First-principles data

Q: What does r2SCAN-L give for strontium indate (Ama2)?
A: The electron effective mass m* is 0.32 mₑ.

Task: estimate the DFT (PBEsol) result for V₁₂W₂SiGe (Fm-3).
Answer: V/N 13.4 Å³/atom

Q: What does hybrid DFT (HSE06) give for Zn₃PbHg₂S₆ (P1)?
A: The B_0 is 60 GPa.

Q: What does PET-MAD-S 1.6 (machine-learned potential) give for Rb₂MgHgF₆ (Fm-3m)?
A: The V/N is 15.7 Å³/atom.

Q: What does DFT (PBEsol) give for Ba₄Pt (Pm-3m)?
A: The VRH Poisson's ratio is 0.260, the longitudinal sound velocity v_l (polycrystalline) is 2.612 km/s, the v_t (polycrystal) is 1.488 km/s and the Debye temperature from elastic wave velocities is 135.1 K.

Q: What does rev-vdW-DF2 give for Ni₂CrS₄ (I-42m)?
A: The V/N is 18.2 Å³/atom.

Q: What does revTPSS give for Sc4Ru3Pd (I4/mmm) (remark: doubtful: it includes the strain energy of another functional's geometry)?
A: The E_f is -0.62 eV/atom.

Task: estimate the HSE06+D3 result for 2H-tin(IV) sulfide (P-3m1).
Answer: theoretical direct band gap 2.831 eV and hole effective mass (harmonic mean over directions) 0.548 mₑ
Measurements on it find a smallest direct gap of 2.88 eV (CdI2 type, single crystal, forbidden direct transitions, optical absorption).

Q: What does M11-L give for ScHI2 (R3m) (+4.5% shear strain between [1-100] and [0001])?
A: The theoretical direct band gap is 2.565 eV.

Task: estimate the PBEsol+DMFT result for FeRuAg₂O₈ (I-4).
Answer: largest screened d-shell local moment in the paramagnetic phase 1.085 μ_B and largest instantaneous d-shell magnetic moment 2.002 μ_B

Q: What does DFT (r2SCAN) give for HgMg7S6Se2 (P3m1)?
A: The E_f is -1.42 eV/atom.

Q: What does DFT-LDA give for InGeTe₃ (R-3)?
A: The electron effective mass m* is 0.08 mₑ.

Task: estimate the DFT (PBEsol) result for Ti4Ni3 (P6/mmm).
Answer: B_0 169 GPa

Q: What does DFT (r2SCAN) give for ErCoC (P4₂/mmc)?
A: The total magnetic moment per atom is 1.32 Bohr magnetons per atom.

Task: estimate the optB88-vdW result for Pt₅Al₆ (Immm) (remark: doubtful: it includes the strain energy of another functional's geometry).
Answer: E_f -0.94 eV/atom

Task: estimate the rev-vdW-DF2 result for Ag₂MgGeSe₃Te (Cm).
Answer: theoretical energy gap 0.00 eV

Task: estimate the SOGGA11-X result for ZnHg₆Te₇ (R3m).
Answer: theoretical energy gap 1.41 eV

Q: What does SevenNet-0 (machine-learned potential) give for Ag₇Pb₃ (C2/m) (remark: without LO-TO splitting)?
A: The top zone-centre optical mode is 108 cm-1.

Q: What does DFT (PBEsol) give for V3Ta5 (P4/mmm) (-1% biaxial strain in the (001) plane)?
A: The theoretical energy gap is 0.00 eV.

Q: What does LAK give for Y₃TiO (Pm-3m)?
A: The total magnetic moment per atom is 0.66 Bohr magnetons per atom.

Task: estimate the hybrid DFT (HSE06) result for Ag₂Zn₂AlGaSe₆ (P1) (-3% [010] uniaxial strain).
Answer: theoretical direct band gap 1.379 eV, hole effective mass (harmonic mean over directions) 0.798 mₑ, E_strained − E_unstrained 4.371 meV/atom and σ (uniaxial, tension positive) -1.855 GPa

Q: What does SevenNet-l3i5 (machine-learned potential) give for barium indate (P2₁/c)?
A: The V/N is 23.8 Å³/atom.
As measured, Ba2In2O5 (Ima2) has a volume of 16.97 Å³/atom (diffraction).

Q: What does GW (G0W0@r2SCAN) give for coesite (silicon dioxide) ((100) biaxial strain, ε_∥ = +2%, ε_⊥ = 0)?
A: The theoretical direct band gap is 8.834 eV and the median energy of optical excitations is 16.92 eV.
As measured, unstrained SiO2 (P42/mnm) has an optical gap of 8.75 eV (single crystal, 290 K, optical absorption threshold).

Q: What does OFR2 give for CaIrGaSn (Cmc21)?
A: The density of states N(E) averaged over approximately E_F ± 0.2 eV is 0.469 states/eV per atom.

Task: estimate the hybrid DFT (HSE06) result for Fe3Sn (P63/mmc) (+1% biaxial strain in the (10-10) plane, other dimensions held).
Answer: theoretical energy gap 0.00 eV

Q: What does PET-OMat-S (machine-learned potential) give for Heusler Co₂MnGa (Fm-3m) ((001) in-plane biaxial strain of +1.2%)?
A: The V/N is 11.6 Å³/atom.

Task: estimate the OFR2 result for CaAu2 (P6/mmm).
Answer: V/N 21.9 Å³/atom
Measurements on CaAu2 (Imma) find a volume of 21.88 Å³/atom (diffraction).

Task: estimate the EAM (force field) result for Co₂PdNi₆ (C2/m).
Answer: lowest q = 0 optical phonon frequency ν_opt (minus sign if imaginary) 103.5 cm-1

Q: What does DFT (PBEsol) give for Ga4SnSb2Se (I-42m)?
A: The E_f is -0.15 eV/atom.

Q: What does DFT-LDA give for tantalum dioxide (P2₁/c)?
A: The density of states N(E) averaged over approximately E_F ± 0.4 eV is 0.191 states/eV per atom.

Q: What does DFT-LDA give for C₄H₄O₂ (P-1) (under an applied pressure of 4 GPa) (remark: doubtful)?
A: The electron effective mass m* is 2.56 mₑ.

Q: What does hybrid DFT (HSE06) give for ScMnSi (P4/nmm)?
A: The theoretical energy gap is 0.00 eV.